DFT results

Task: estimate the DFT-r2SCAN result for Mn₄HgGaC₂ in #187 (FM state) (remark: doubtful).
Answer: V/N 12 Å^3/atom

Experimentally, RbBr (Fm-3m) has a volume of 40.65 Å³/atom (diffraction).
Q: What does DFT (LDA) give for rubidium bromide in #160?
A: The V/N is 37 Å^3/atom.

Q: What does DFT-PBEsol give for BaSr₂Ti₃O₉ in #164 (+0.8% (0001) biaxial strain)?
A: The V/N is 12 Å^3/atom.

Task: estimate the optB88-vdW result for ordered Cd₀.₂₅Zn₀.₇₅Se in #121.
Answer: V/N 25 Å^3/atom

Task: estimate the PET-OMat-S (machine-learned potential) result for Ni₈PdAuSn₂ in #2 (external pressure of 2.5 GPa).
Answer: V/N 13 Å^3/atom

Task: estimate the DFT (LDA) result for Ti₇C₂N₅ in #12 (external pressure of 8 GPa).
Answer: V/N 9 Å^3/atom

Measurements on NiSe (P63/mmc) find a volume of 15.55 Å³/atom (diffraction).
Task: estimate the DFT-r2SCAN result for hexagonal NiSe in P63/mmc.
Answer: V/N 15 Å^3/atom

In the lab, Pt7Cu (Fm-3m) shows a volume of 14.77 Å³/atom (diffraction).
Task: estimate the SG4 result for Pt₇Cu in #225.
Answer: V/N 15 Å^3/atom

Q: What does DFT-PBEsol give for Rh₆CuNiAl₄ in #139 (-2.4% (001) biaxial strain)?
A: The V/N is 13 Å^3/atom.

In experiments on unstrained Ti2Sn (P63/mmc), the volume is 17.81 Å³/atom (diffraction).
Q: What does DFT-PBEsol give for Ti₂Sn in #194 (+1.2% (101̄0) biaxial strain)?
A: The V/N is 18 Å^3/atom.

Task: estimate the MACE-MPA-0 (machine-learned potential) result for ordered Mg₀.₈Hg₀.₂Te in #166 (external pressure of 1 GPa).
Answer: V/N 27 Å^3/atom

Task: estimate the DFT-HSE06 result for Li₃NbS₃Se in #160.
Answer: V/N 29 Å^3/atom

Task: estimate the DFT-r2SCAN result for CrZn₁₂ in #204 (remark: not the ground state; doubtful).
Answer: V/N 15 Å^3/atom

Q: What does MEAM (force field) give for CoFe5 in Amm2 (+1.6% uniaxial strain along [100])?
A: The V/N is 12 Å^3/atom.

When unstrained As (R-3m) is measured, the volume is 21.30 Å³/atom (4 K, diffraction).
Task: estimate the r2SCAN+rVV10 result for gray As in R-3m (+2.4% biaxial strain in the (0001) plane).
Answer: V/N 22 Å^3/atom

Task: estimate the DFT-r2SCAN result for Nb₃GaC₂ in #194.
Answer: V/N 13 Å^3/atom

Q: What does HSE06+D3(BJ) give for TiBi₄ in #72?
A: The V/N is 26 Å^3/atom.

Q: What does DFT-r2SCAN give for Mg₂Ir₂Ga₃ in #12 (-1.2% (001) biaxial strain)?
A: The V/N is 17 Å^3/atom.

Q: What does r2SCAN+rVV10 give for Mg₄Rh₈Al₃Si in #221?
A: The V/N is 13 Å^3/atom.

Q: What does r2SCAN+D3(BJ) give for osmium tetrachloride in #65 (+1% (001) biaxial strain)?
A: The V/N is 24 Å^3/atom.

Task: estimate the DFT-r2SCAN result for ordered Mg₀.₂Zn₀.₈Se₀.₈Te₀.₂ in #44 (-1.2% (001) biaxial strain).
Answer: V/N 24 Å^3/atom

Q: What does DFT-PBEsol give for CsNaZnS₂ in #15 (-1.5% uniaxial deformation along [100])?
A: The V/N is 26 Å^3/atom.

Q: What does PET-OMat-S (machine-learned potential) give for Cu₂HgGeS₂Te₂ in #5?
A: The V/N is 25 Å^3/atom.

Task: estimate the DFT-PBEsol result for MgZrNi in P-62m.
Answer: V/N 17 Å^3/atom